First-principles data

crystal; space group; system; method; remark; result; experimental value
Cs3CdH5; I4/mcm, no. 140; Al at the Cd position (Al_Cd), 1 out of 4; LDA; -; "theoretical width of the largest electronic gap close to E_F 2.220 eV; theoretical HOMO-LUMO energy gap ΔE_HL 0.000 eV"; -
LiNbO3-type zinc metagermanate; R3c, no. 161; -; HSE06; -; "theoretical width of the largest electronic gap close to E_F 3.686 eV; theoretical HOMO-LUMO energy gap ΔE_HL 3.686 eV"; -
MgO2; Pa-3; -; PBEsol+D3(BJ); -; "theoretical width of the largest electronic gap close to E_F 3.888 eV; theoretical HOMO-LUMO energy gap ΔE_HL 3.888 eV"; MgO2 (Pa-3): optical gap 4.41 eV (nanostructure, UV-Vis absorption)
Ga3Al5As4Sb4; R3m, no. 160; Si at the Sb position (Si_Sb) (site 4 of 4), 1 out of 12; HSE06; -; "theoretical width of the largest electronic gap close to E_F 0.485 eV; theoretical HOMO-LUMO energy gap ΔE_HL 0.000 eV"; -
Bi2Sb4S2Te7; P3m1, no. 156; -; r2SCAN+rVV10; -; "theoretical width of the largest electronic gap close to E_F 0.277 eV; theoretical HOMO-LUMO energy gap ΔE_HL 0.277 eV"; -
NaHf2VF11; C2/m, no. 12; Cl at the F position (Cl_F) (site 1 of 5), 1 out of 22; HSE06; doubtful; theoretical width of the largest electronic gap close to E_F 3.721 eV; -
ZnInAsSe; R3m, no. 160; Cd at the Zn position (Cd_Zn), 1 out of 7; HSE06; -; "theoretical width of the largest electronic gap close to E_F 0.971 eV; theoretical HOMO-LUMO energy gap ΔE_HL 0.971 eV"; -
Sc7AlN8; Pmmm; neutral Al-on-Sc antisite (site 4 of 4), 32-atom cell; r2SCAN; -; "theoretical width of the largest electronic gap close to E_F 0.633 eV; theoretical HOMO-LUMO energy gap ΔE_HL 0.633 eV"; -
NaLiTe; Pnma, no. 62; -; HSE06; -; "theoretical width of the largest electronic gap close to E_F 3.237 eV; theoretical HOMO-LUMO energy gap ΔE_HL 3.237 eV"; -
ThP2S6; P4_2/m, no. 84; -; PBEsol0; doubtful: the step to a band edge, which was taken from another method's bands, may not hold here; "theoretical width of the largest electronic gap close to E_F 4.332 eV; theoretical HOMO-LUMO energy gap ΔE_HL 4.332 eV"; -
AgAlSe2O8; C2/m, no. 12; -; r2SCAN+D3(BJ); -; "theoretical width of the largest electronic gap close to E_F 2.436 eV; theoretical HOMO-LUMO energy gap ΔE_HL 2.436 eV"; -
Ba2In2O5; C2/m; K substituting for Ba, 25% K; PBEsol; doubtful; theoretical width of the largest electronic gap close to E_F 0.911 eV; Ba2In2O5 (Ima2): optical gap 2.94 eV (at an unstated temperature, by diffuse reflectance spectroscopy, on a polycrystal)
hexagonal perovskite Ba5Ta4O15; -; Sn at the Ta position (Sn_Ta) (3-fold site), 1 out of 4; r2SCAN; -; "theoretical width of the largest electronic gap close to E_F 2.777 eV; theoretical HOMO-LUMO energy gap ΔE_HL 0.000 eV"; undoped Ba5Ta4O15 (layered perovskite type, P-3m1): band gap 3.9 eV (powder)
BaH5O3Cl; P4/nmm, no. 129; Y at the Ba position (Y_Ba), 1 out of 4; r2SCAN+D3(BJ); -; "theoretical width of the largest electronic gap close to E_F 5.560 eV; theoretical HOMO-LUMO energy gap ΔE_HL 0.000 eV"; -
zirconium germanate; I4_1/amd, no. 141; S at the O position (S_O), 1 out of 24; HSEsol; -; "theoretical width of the largest electronic gap close to E_F 4.953 eV; theoretical HOMO-LUMO energy gap ΔE_HL 4.953 eV"; -
delta-GaSe; P63mc; Pb substituting for Ga (site 2 of 4), 1 in 24; SCAN+rVV10; doubtful; theoretical width of the largest electronic gap close to E_F 0.401 eV; GaSe (P63mc): band gap 2.3 eV (film, 3 layers, 77 K, scanning tunnelling spectroscopy)